According to PBEsol, UBi2 (P4/nmm) (remark: not the ground state) has a near-Fermi-level density of states (DOS, window half-width ≈ 0.2 eV) of 2.939 states/eV per atom, a spin polarization near the Fermi level of 84.66 %, a GH of 26.11 GPa, an E_Hill of 69.84 GPa, a c11 of 102.0 GPa and a c12 of 87.52 GPa. At the r2SCAN level, Au2Ag6Bi (Immm, No. 71) (at 6 GPa) shows an atomic volume of 17.8 Å³/atom. At the PET-OMAD-S (machine-learned potential) level, Ta3NbO6 (P-1, No. 2) (+2.4% uniaxial strain along [100]) shows an atomic volume of 13.5 Å³/atom. At the r2SCAN level, L12 CrPt3 shows a θD from the mean sound velocity of 310.5 K. According to vdW-DF2, FePtAuCu (I-4m2, No. 119) has a ΔEf of -0.02 eV per atom. At the r2SCAN level, B4SbAsP2 (Pm) (+3% shear strain between [010] and [001]) shows an electron effective mass m* of 0.31 mₑ. At the r2SCAN level, 6H-ZnS (P63mc, No. 186) (-1% biaxial strain in the (10-10) plane) shows a strain energy of 1.917 meV/atom and an average in-plane stress (tensile positive) of -1.446 GPa. At the PET-OMat-S (machine-learned potential) level, Sr2Ag2CoO2Se2 (I4/mmm, No. 139) shows a bulk modulus B of 66 GPa. At the LDA level, Ti4Ni5Ga (P4/mmm, No. 123) shows a near-Fermi-level density of states (DOS, window half-width ≈ 0.2 eV) of 1.232 states/eV per atom. At the LDA level, CsRbBr2I4 (R-3m) shows a directional harmonic mean hole mass ⟨1/mh*⟩⁻¹ of 1.700 mₑ, a GH of 6.47 GPa, an E_Hill of 17.55 GPa, a c11 of 37.21 GPa and a c12 of 16.14 GPa. According to CHGNet 0.3.0 (machine-learned potential), fcc Pt has an atomic volume of 15.7 Å³/atom. In the lab, it shows a volume of 15.08 Å³/atom (diffraction). At the r2SCAN level, Ag2FeSiS4 (Pc) (spins up-up-down-down) shows a largest local spin magnetic moment μ_spin of 3.308 μB and a ΔE vs. the FM-start solution of -7.934 meV per Fe atom. According to HSE06, CoTa (Pm-3m) (remark: not the ground state) has a net magnetization of 0.97 μB/atom. At the r2SCAN level, Cu2TiSeTe2 (Cmc21, No. 36) shows a first-shell Te bond distance (max.) of 2.914 Å. At the PBEsol level, Mg3Zn3S4Se2 (P3m1, No. 156) (+2% uniaxial strain along [1-100]) shows an electron effective mass m* of 0.18 mₑ. At the PBEsol level, Sr2Ir (C2/m, No. 12) shows a ΔEf of -0.09 eV per atom. According to PBEsol, Mg2Zn5S4Se3 (R3m) has a ΔEf of -0.89 eV per atom. According to optPBE-vdW, Cu2HgSiS2TeSe (P1, No. 1) (-3% biaxial strain in the (001) plane) has a directional harmonic mean hole mass ⟨1/mh*⟩⁻¹ of 0.650 mₑ. At the WC level, InB5P3Sb3 (P3m1, No. 156) shows a near-Fermi-level density of states (DOS, window half-width ≈ 0.4 eV) of 0.150 states/eV per atom. At the PBEsol level, anticotunnite Mg2Si (at 4 GPa) shows an atomic volume of 18.3 Å³/atom. Measurements on Mg2Si (Fm-3m) at ambient pressure find a volume of 21.22 Å³/atom (diffraction). At the PET-MAD-S 1.6+D3(BJ) (machine-learned potential) level, C2H4As4 (Cc, No. 9) shows an atomic volume of 15.7 Å³/atom. According to r2SCAN+rVV10, Y6ScInN8 (P2/m) has a directional harmonic mean hole mass ⟨1/mh*⟩⁻¹ of 0.491 mₑ. At the SevenNet-0 (machine-learned potential) level, CsBaH3 (Pm-3m, No. 221) shows a GH of 9.70 GPa, an E_Hill of 23.43 GPa, a c11 of 25.74 GPa, a c12 of 7.15 GPa, a c44 of 9.98 GPa and a Poisson's ratio from the Hill-averaged bulk and shear moduli of 0.207. At the LDA level, KAlSe2 (I-42d) shows a directional harmonic mean hole mass ⟨1/mh*⟩⁻¹ of 0.592 mₑ.